InCs2Cl5 in P4/mmm, tetragonal, -0.5% uniaxial deformation along [100] by DFT (r2SCAN) => energy relative to the unstrained cell 0.056 meV/atom, uniaxial stress, positive in tension -0.104 GPa
AgSn2InTe4 in P2/m, +3% biaxial strain in the (100) plane by DFT (r2SCAN) => volume 30.2 Å³ per atom
Al5Cu6Ta in Cmmm, orthorhombic by hybrid DFT (HSE06) => density of states within about 0.4 eV of the Fermi level 0.298 states/eV per atom
cubic TaKO3, (110) biaxial strain, ε = -0.5% by DFT (PBEsol) (remark: doubtful) => hole mass (harmonic mean over directions) 1.444 m_e
In2Co3 in P-3m1, trigonal by DFT (r2SCAN) => energy of formation 0.15 eV per atom
layered LiTiS2 in P-3m1 by PET-OMat-S (machine-learned potential) => volume 15.9 Å³ per atom [measured: volume = 16.03 Å³/atom (diffraction)]
Al2CaS4 in I422, tetragonal, ε = +1.6% along [100], all other strain components zero by hybrid DFT (HSE06) => theoretical smallest direct gap 4.794 eV [measured: unstrained Al2CaS4 (Fddd): band gap = 4.63 eV (single crystal, 300 K, optical energy gap)]
C6H14P4O4Te2 in P-1, triclinic by TASK => mean electron mass 0.89 electron masses
Al6PtCoRu4 in P4/mmm, tetragonal, (001) biaxial strain, ε = -0.5% by DFT (PBEsol) => density of states within about 0.4 eV of the Fermi level 0.597 states/eV per atom, energy relative to the unstrained cell 0.719 meV/atom, mean in-plane stress, positive in tension -1.774 GPa
Sc2PtCu2 in I4/mmm, -2.4% uniaxial strain along [110] by optB88-vdW => density of states within about 0.2 eV of the Fermi level 0.413 states/eV per atom
Ti2BaO5 in C2/m, monoclinic, pressurized to 8 GPa by hybrid DFT (HSE06) => theoretical smallest direct gap 3.857 eV
MgAu2Gd in Fm-3m, cubic, constrained to the GdAu2Li lattice by DFT (PBEsol) => elastic constant C12 90.66 GPa, elastic constant C44 17.97 GPa, largest spin moment on one atom 6.997 μB, Poisson's ratio (Hill average) 0.413, longitudinal speed of sound in a polycrystal 3.290 km/s, transverse speed of sound in a polycrystal 1.263 km/s
ZrSeHBr in R3m, rhombohedral by DD-RSH-CAM => theoretical band gap 2.66 eV
Pt3VS3Se5 in P3m1, trigonal by rVV10 => volume 20.9 Å³ per atom
NbGaO4 in Cmmm, orthorhombic by hybrid DFT (HSE06) => theoretical smallest direct gap 3.202 eV, shear modulus (Hill average) 107.7 GPa, Young's modulus (Hill average) 275.9 GPa, Poisson's ratio (Hill average) 0.281, longitudinal speed of sound in a polycrystal 7.816 km/s, transverse speed of sound in a polycrystal 4.313 km/s
CoNi in P4/nmm by hybrid DFT (HSE06) (remark: doubtful: it includes the strain energy of another functional's geometry) => energy of formation -0.04 eV per atom